Simulation summary

Compound & Space group & System & Theory & Result & experimental value \\
\hline
Zr3GeO8 & I-42m & Ta atom occupying a Zr lattice site (4-fold site), site fraction 1/6 & r2SCAN & M_tot per cell 0.999 μ_B; largest single-site spin moment (m_max) 0.646 μ_B & - \\
CuInSe2 & R3m & (11-20) surface, 8.2 Å film & PBEsol & ionisation energy 4.85 eV & CuInSe2 (I-42d): ionisation energy 5.65 eV (single crystal, (011) face, photoelectron spectroscopy) \\